An ultrathin sheet of HfSSe in #156 (thickness 1 layer) was studied in PBE0@PBE, where its electron affinity equals 4.31 eV.

Within PBE+D3, antimony phosphate (010) in #11 (film 10.9 angstroms in thickness) is found to have an electron affinity of 3.34 eV.

Within DFT (LDA), a film, in (111) orientation, of cesium hexachlorogermanate (thickness ~11 Å, Cu replacing the outermost Cs atoms) is found to have an electron affinity of 6.87 eV.

Within PBE+D3(BJ), a sheet of InGaS2 in R3m (1 layer) (remark: doubtful) is found to have an electron affinity of 4.55 eV.

An ultrathin sheet of In2SSe was studied in PBE+D3(BJ) (remark: doubtful), where its electron affinity equals 4.73 eV.

Within DFT (LDA), the (11-20) surface of A-type Y2O3 in P-3m1 (7.3 Å film) is found to have an electron affinity of 1.98 eV. In the lab, Y2O3 (Ia-3) shows an electron affinity of 1.84 eV.

Within DFT (PBEsol), the (010) surface of LiBO2 in P21/c (8.7 Å film) is found to have an electron affinity of 1.13 eV.

2H-silicon carbide (10-10) in #186 (H-terminated 13.3 Å slab) was studied in DFT (LDA), where its electron affinity equals 2.57 eV.

BaSrHf2O6 (100) in #121 (film 11.7 angstroms in thickness) was studied in DFT (PBE), where its electron affinity equals 2.13 eV.

hexagonal cadmium telluride (11-20) (film 11.5 angstroms in thickness) was studied in PBE+D3(BJ), where its electron affinity equals 3.80 eV. As measured, CdTe (F-43m) has an electron affinity of 4.28 eV.

Within DFT (PBE), the (11-20) surface of Al2CS in R-3m (6.4 Å film) is found to have an electron affinity of 4.24 eV.

Within DFT (PBE), a film, in (10-10) orientation, of Sr2MgH6 (thickness: approx. 9 Å, indexing: ordered cell) is found to have an electron affinity of 1.26 eV.